ordered Mg$_{0.2}$Zn$_{0.8}$O (space group R3m, rhombohedral), biaxially strained by +1.5% in the (0001) plane
functional: DFT (PBEsol)
V/N: 12.0 Å3/atom

CdI$_{2}$, 2D form, both in-plane lattice constants changed by -3%
functional: HSE06@PBE
valence band maximum below the vacuum level: 6.55 eV

ordered Sn$_{0.125}$Ge$_{0.25}$Si$_{0.625}$ (space group P3m1, trigonal), ε$_{biax}$ = +1.6% in the (0001) plane, all other strains zero
functional: rev-vdW-DF2
computed band gap: 0.00 eV

WNbAl$_{10}$ (space group P312, trigonal)
functional: DFT-LDA
V/N: 15.2 Å3/atom

HfSe$_{2}$ (space group P2$_{1}$/c, monoclinic), ε$_{biax}$ = +2% in the (100) plane, all other strains zero
functional: HSE06@PBE
computed band gap: 1.41 eV
measured: unstrained HfSe2 (1T): band gap 1.1 eV (indirect)

Sr$_{2}$ScNbO$_{6}$ (space group P4/mmm, tetragonal)
functional: r2SCAN meta-GGA
remark: doubtful
hole eff. mass (directional harmonic avg.): 1.450 m_e

ordered MgS$_{0.5}$Se$_{0.25}$Te$_{0.25}$ (space group P3m1, trigonal)
functional: PET-MAD-S 1.6 (machine-learned potential)
V/N: 26.1 Å3/atom

ZrGeSiN4 (space group Cm)
functional: DFT (PBEsol)
lowest q = 0 optical phonon frequency ν$_{opt}$ (minus sign if imaginary): -49.86 cm⁻¹

CaPbHf$_{2}$O$_{6}$ (space group Amm2, orthorhombic)
functional: DFT (PBEsol)
hole eff. mass (directional harmonic avg.): 0.608 m_e

ordered Cd$_{0.5}$Zn$_{0.5}$Te$_{0.25}$Se$_{0.75}$ (space group Fmm2, orthorhombic)
functional: Stillinger-Weber (force field)
remark: without LO-TO splitting
highest optical phonon frequency at Γ: 306 cm⁻¹

ordered In$_{0.5}$Ga$_{0.5}$S$_{0.5}$Se$_{0.5}$, 2D form, +2% uniaxial strain along the shortest lattice vector, other dimensions fixed
functional: HSE03
computed minimum direct band gap: 1.945 eV

TaNbMoP3 (space group R3)
functional: DFT (PBE)
mass density: 8.271 g cm⁻³
average distance from each atom to its closest neighbor: 2.509 Å
lattice parameter a: 5.720 Å
lattice constant c: 9.836 Å
average nearest-neighbor distance at the 6-coordinate Nb site: 2.519 Å

cubic diamond (C), uniaxial strain ε = -1.5% along [110]
functional: r2SCAN meta-GGA
V/N: 5.6 Å3/atom
measured: unstrained C (Fd-3m): volume 5.67 Å³/atom (diffraction)

anti-NiAs-type NbN
functional: DFT (PBE)
N(E) within ~0.2 eV of E$_{F}$: 0.198 states/eV per atom

Li2PbTa2O7 (space group I4/mmm)
functional: r2SCAN meta-GGA
electron band mass: 0.48 m_e

TaNbSe$_{5}$ (space group Cm, monoclinic)
functional: DFT (PBEsol)
remark: doubtful: it includes the strain energy of another functional's geometry
formation energy per atom: -0.39 eV/atom

MgZn3O4 (space group P3m1), +0.5% biaxial strain in the (0001) plane
functional: HSE06@PBE
computed band gap: 2.87 eV
measured: Mg0.25Zn0.75O (alloy, wurtzite, P63mc): band gap 3.8 eV (film, 300 K, optical absorption)

HfVN$_{2}$ (space group P3m1, trigonal)
functional: DFT (PBE)
formation energy per atom: -1.33 eV/atom

ordered MgS$_{0.5}$Te$_{0.5}$ (space group P3m1, trigonal)
functional: DFT (PBE)
computed minimum direct band gap: 1.490 eV

HfGeSi$_{4}$N$_{8}$ (space group Pm, monoclinic)
functional: DFT (PBE)
average nearest-neighbor distance at the 4-coordinate Hf site: 2.000 Å

Sc$_{2}$AlAs$_{3}$ (space group P$\bar{6}$m2, hexagonal)
functional: DFT (PBE)
remark: doubtful: it includes the strain energy of another functional's geometry
formation energy per atom: -0.85 eV/atom

Co3NiV8 (space group Pm-3m)
functional: PET-OMat-S (machine-learned potential)
remark: without LO-TO splitting
highest optical phonon frequency at Γ: 277 cm⁻¹

CsRbAg4I6 (space group Amm2), +2.4% uniaxial strain along [010], other dimensions held
functional: DFT (PBEsol)
hole eff. mass (directional harmonic avg.): 0.902 m_e
strain energy per atom: 1.057 meV/atom
stress along the uniaxial loading direction (positive for tension): 0.374 GPa

SrGeMoO6 (space group P312), -1.5% biaxial strain in the (11-20) plane
functional: PET-OMAD-S+D3(BJ) (machine-learned potential)
V/N: 12.8 Å3/atom

ordered Al$_{0.5}$In$_{0.5}$GaS$_{3}$ (space group R3, rhombohedral)
functional: DFT (PBEsol)
electron band mass: 0.11 m_e

Au$_{2}$Bi (space group P6$_{3}$/mmc, hexagonal)
functional: SevenNet-0 (machine-learned potential)
V/N: 22.6 Å3/atom
measured: Au2Bi (Fd-3m): volume 20.87 Å³/atom (diffraction)

ordered Hf$_{0.2}$Ti$_{0.8}$Se$_{2}$ (space group P$\bar{3}$m1, trigonal), biaxially strained by +1.2% in the (0001) plane
functional: PBE+D3(BJ)
out-of-plane strain normal to (0001): -0.570 %

cinnabar (HgS) (space group P3$_{2}$21, trigonal), biaxially strained by -1% in the (0001) plane
functional: PET-OMat-S+D3(BJ) (machine-learned potential)
strain energy per atom: 0.578 meV/atom
⟨σ$_{∥}$⟩ (tension positive): -0.405 GPa

ordered AlP$_{0.5}$Sb$_{0.5}$ (space group R$\bar{3}$m, rhombohedral)
functional: SevenNet-l3i5 (machine-learned potential)
formation energy per atom: -0.14 eV/atom

ordered KI$_{0.5}$Br$_{0.5}$ (space group P4/mmm, tetragonal)
functional: r2SCAN meta-GGA
formation energy per atom: -1.94 eV/atom

YNi2B2C (space group I4/mmm)
functional: DFT (PBE)
N(E) within ~0.2 eV of E$_{F}$: 0.477 states/eV per atom
direction-averaged ω$_{p}$: 4.532 eV
in-plane Drude plasma frequency: 4.741 eV
c-axis Drude plasma frequency: 4.081 eV
orientation-averaged ρλ product: 10.12 10⁻¹⁶ Ω m²
resistivity–mean free path product in the basal plane: 9.273 10⁻¹⁶ Ω m²
measured: plasma energy 4.25 eV (reflectance and EELS), plasma energy 4.25 eV (by reflectance and electron energy loss)

RhCo$_{2}$ (space group C2/m, monoclinic), uniaxial strain ε = -1% along [010]
functional: DFT (PBEsol)
longest Rh bond length in the first coordination shell: 2.626 Å
mean lateral strain ε$_{lat}$: 0.295 %